Computed values

Q: What does CAM-B3LYP give for rhombohedral Ge3Si2 (R-3m)?
A: The calculated lowest direct band-gap energy E_dir is 3.914 eV.

Task: estimate the HSE result for trigonal Ga3AlP2Sb2 (P3m1) (at the lattice parameters of Ga3AlAs2Sb2).
Answer: calculated band gap 0.00 eV

Q: What does RPA@PBEsol give for cubic MnCoNiZn (F-43m) (remark: doubtful: it includes the strain energy of another functional's geometry)?
A: The enthalpy of formation is -0.11 eV per atom.

Task: estimate the DFT-LDA result for rhombohedral InGa2BSb4 (R3m).
Answer: enthalpy of formation 0.17 eV per atom

Q: What does GGA-PBEsol give for Ga3BP4 (Pmm2)?
A: The bulk modulus B is 98 GPa.

Q: What does LDA+U give for BaSr5Mg2Ag4 (I4/mmm)?
A: The electronic DOS in a window of about ±0.4 eV centered on the Fermi energy is 0.777 states/eV per atom.

Q: What does GGA-PBEsol give for trigonal NaSnGaF6 (P312)?
A: The directionally averaged hole effective mass (harmonic mean) is 1.046 mₑ, the VRH shear modulus G is 18.71 GPa, the Young's modulus (Voigt–Reuss–Hill average) is 50.78 GPa, the elastic modulus C11 is 88.79 GPa and the elastic modulus C12 is 57.79 GPa.

Q: What does r²SCAN give for MnFe2Si (Fm-3m)?
A: The lattice constant a is 5.548 Å, the ρ_calc is 7.574 g/cm³, the mean nearest-neighbour distance is 2.402 Å, the minimum distance from Mn to its nearest neighbors is 2.402 Å and the distance from manganese to the furthest atom in its first coordination sphere is 2.402 Å.
As measured, it has a = 5.663 Å (L2_1 full Heusler, 300 K, powder XRD).

Task: estimate the r²SCAN result for Cs5F4Cl (C2/m) (remark: doubtful).
Answer: directionally averaged hole effective mass (harmonic mean) 5.418 mₑ

Q: What does MACE-MPA-0 (machine-learned potential) give for cubic K3LiO2 (Pn-3m)?
A: The volume is 20.2 Å3/atom.

Q: What does PET-OMAD-S (machine-learned potential) give for rhombohedral Cd4MgTe5 (R-3m) (remark: without LO-TO splitting)?
A: The top zone-centre optical mode is 209 cm^-1.

Q: What does r²SCAN give for trigonal Be3Mg5S6Se2 (P3m1)?
A: The calculated band gap is 3.17 eV.